Formula; Symmetry; Case; Theory; Result; experiment
LiVTe2; P6_3/mmc; under biaxial strain of +1% in the (0001) plane; HSE06; "calculated Eg (direct) 0.544 eV; strain energy Es 1.613 meV per atom; mean in-plane stress σ∥ (positive = tensile) 1.229 GPa"; -
Rb2Mg2PSb; P4mm; -; M06; calculated Eg (direct) 2.388 eV; -
SrCaAl2Si2O8F2; C2; under biaxial strain of -0.75% in the (010) plane; PBEsol; calculated Eg (direct) 5.284 eV; -
M'-LuTaO4; -; under biaxial strain of +2.4% in the (100) plane; HSE06; calculated Eg (direct) 6.096 eV; -
CsH2I; Pmmn; under biaxial strain of +1.6% in the (001) plane; mBEEF; calculated Eg (direct) 5.202 eV; -
BaPdO3; P6_3mc; -; MS1; calculated Eg (direct) 2.418 eV; -
Cd3ZnSe3Te; Cm; -; PBEsol; calculated Eg (direct) 0.391 eV; -
Mg4S2SeTe; R3m; -; r2SCAN; calculated Eg (direct) 1.998 eV; -
AgHfPO5; C2/c; -; GW (G0W0@r2SCAN); calculated Eg (direct) 5.167 eV; -
Ba2BiNbO6; R-3; +2% biaxial strain in (0001), no Poisson relaxation; HISS; calculated Eg (direct) 3.756 eV; Ba2BiNbO6 (double perovskite, R-3): smallest direct gap = 3.24 eV (film, UV-vis transmission and reflection)
ordered Ge0.125Si0.875C; F-43m; -; HSE06; calculated Eg (direct) 2.307 eV; -
Br2ICl; C2/m; under biaxial strain of +3% in the (001) plane; HSE06+D3; "calculated Eg (direct) 2.287 eV; strain energy Es 2.371 meV per atom; mean in-plane stress σ∥ (positive = tensile) 0.357 GPa"; -
In4PAsSb2; Pmm2; -; LAK; calculated Eg (direct) 0.377 eV; -
Pb3SnTe4; P4/mmm; -; HISS; calculated Eg (direct) 0.793 eV; -
ordered Mg0.75Zn0.25O; Pmmm; uniaxially strained by -1% along [010]; DD-RSH-CAM; calculated Eg (direct) 7.187 eV; -
ZnTe; P6_3mc; P = 4 GPa; HSE06; calculated Eg (direct) 2.553 eV; ZnTe (zinc blende, F-43m) at ambient pressure: band gap = 2.25 eV